Computed values

## MgRhSn [F4̄3m]
r2SCAN, from the optical spectrum results
free-carrier plasma frequency ωp: 6.91 eV

## CaAl₂Te₄ [P4/nbm]
r2SCAN+rVV10 results
net spin moment: 0.00 μB per atom

## InS (indium monosulfide) [P4₁22]
r2SCAN+rVV10 results
cell volume per atom: 22.5 A^3/atom
measured: InS (Pnnm): volume 23.29 Å³/atom (diffraction)

## BaGa₂Al₂ [I4/mmm]
DFT (r2SCAN) results
solar-weighted absorptance of a planar surface: 41 %
Q_LSP (−ε′/ε″) at 300 nm: 0.78
spectral reflectance at 300 nm: 64 %
visible light transmittance of a film 10 nm thick: 13 %
reflectance contrast between polarisations at 300 nm: 2 points

## KAg2As [P4/nmm], gap: own, wavelength: 589, thickness: 500
r2SCAN with independent particles and r2SCAN's gap, at long wavelengths results
long-wavelength refractive index (IPA): 3.01
static birefringence Δn (IPA): 0.606

## Na₂Zn(CO₃)₂ [R3̄]
DFT (r2SCAN) results
cell volume per atom: 10.4 A^3/atom

## MgAg4Cd3 [R-3m], wavelength: 633, thickness: 10
PBEsol, from the optical spectrum results
free-carrier plasma frequency ωp: 7.71 eV

## Pt5HgAs [P4/mmm]
r2SCAN+rVV10 results
cell volume per atom: 16.4 A^3/atom